Compound & Symmetry & Theory & Result & expt. \\
\hline
Ag2GeO3 (silver metagermanate) & P212121 & HSE06, with r²SCAN's spin-orbit correction & calculated absorber energy bandgap (Eg) in the photodiode 1.48 eV & - \\
Mg2CdSeS2 & Cmc21 & strained cells' levels (r²SCAN, without spin-orbit coupling) & deformation potential constant for holes 1.6 eV & - \\
ZnZr3N & Cmcm & r2SCAN & atomic volume 17 Å^3/atom & - \\
tetragonal perovskite strontium tin oxide & - & HSE06 & HSE06 Fermi surface complexity factor for electrons 1; me* (HSE06, lightest direction) 0.28 mₑ; HSE06 electron effective mass along the heaviest direction 0.31 mₑ; assured n-type complexity factor calculated with the HSE06 hybrid functional 1; assured conduction-band density of states effective mass at the HSE06 level 0.30 mₑ; min[E_CB2(k) − E_CB1(k)] for k near the CBM (HSE06, up to 5 eV) 3.61 eV & - \\
Ca2Sb2O7 (calcium pyroantimonate) & Fd-3m & r²SCAN+rVV10 & bulk modulus K 167 GPa & Ca2Sb2O7 (Imma): bulk modulus 154.6 GPa (295 K, high-pressure X-ray diffraction to 9.23 GPa) \\
Ga4TeSe3 & Cm & r²SCAN+rVV10 & atomic volume 26 Å^3/atom & - \\
CaTeO3 (calcium tellurite) & P21 & DD-RSH-CAM with spin-orbit coupling & calculated difference between the lowest direct and fundamental band gaps (E_dir − Eg) in DD-RSH-CAM 0.00 eV & - \\
Sc5Sb4S & I4/mmm & Ziman's formula (on r²SCAN's electron-phonon coupling, with PBEsol's spin-orbit correction) & temperature coefficient of the phonon-limited resistivity at 300 K (r2SCAN, with any spin-orbit correction) 0.344 % per K & - \\
Al3FeSi2 & I4cm & r2SCAN & phonon-limited resistivity at 300 K along the most conductive direction (r2SCAN) 50.36 μΩ-cm; maximum-to-minimum directional resistivity ratio from the r²SCAN functional 2.91; r2SCAN electron-phonon resistivity at 77 K in the Ziman approximation 9.29 μΩ-cm; temperature coefficient of the phonon-limited resistivity at 300 K in r2SCAN 0.397 % per K; Drude mean free time of electrons at 300 K from the r2SCAN functional 16.0 fs; r2SCAN plasma frequency 1.85 eV & - \\
FeCuNa2O4 & P2/m & r²SCAN+U with the gap of HSE06, with independent particles & imaginary part of the film's refractive index at 365 nm 1.17; film RI at 365 nm 2.28 & - \\
RhTaGe & Pnma & r²SCAN+rVV10 & bulk modulus K 243 GPa & - \\
GaSr2SbO6 & R-3 & HSE06 & calculated band gap 3.3 eV & GaSr2SbO6 (I4/m): band gap 3.52 eV (powder, 295 K, diffuse reflectance) \\